Formula  Space group  Functional  Formation energy [eV/atom]  experiment
Zr4TiMoN6  P3m1  DFT-PBEsol  -1.63  -
BaTaBiO6  P312  hybrid DFT (HSE06)  -2.18  -
Ba$_{2}$CdBiAs (barium cadmium bismuth arsenide)  No. 36  r²SCAN+SOC  -1.05  -
ScVO4  P2/c  DFT (LDA)  -3.23  -
Sr2LaFe3O9  P-3m1  DFT-PBEsol  -2.26  -
LaPd$_{2}$Si (lanthanum palladium silicide)  No. 166  optB88-vdW  -0.77  -
WRuN (tungsten ruthenium nitride)  No. 10  DFT (r2SCAN)  -0.01  -
Cs$_{2}$AuI (cesium gold iodide)  No. 123  hybrid DFT (HSE06)  -0.99  -
antifluorite Mg$_{2}$Si  -  vdW-DF2  -0.19  formation enthalpy -67 kJ/mol
TaNb3W2C3  P3m1  DFT (r2SCAN)  -0.46  -
Sb$_{3}$GaSe$_{3}$STe$_{2}$  No. 8  rVV10  -0.26  -
Pb2Sb2O7  Imma  TM  -1.54  -
MgInGaTe2S2  P1  PET-MAD-S 1.6 (machine-learned potential)  -0.83  -
ZnInGaTe$_{2}$S$_{2}$  No. 1  DFT-PBEsol  -0.49  -
Hf$_{2}$TiC$_{2}$ (hafnium titanium carbide)  No. 166  DFT (LDA)  -0.79  -
Ag-Rh-Ti compound AgRh$_{4}$Ti$_{5}$  No. 123  PET-OMat-S (machine-learned potential)  -0.58  -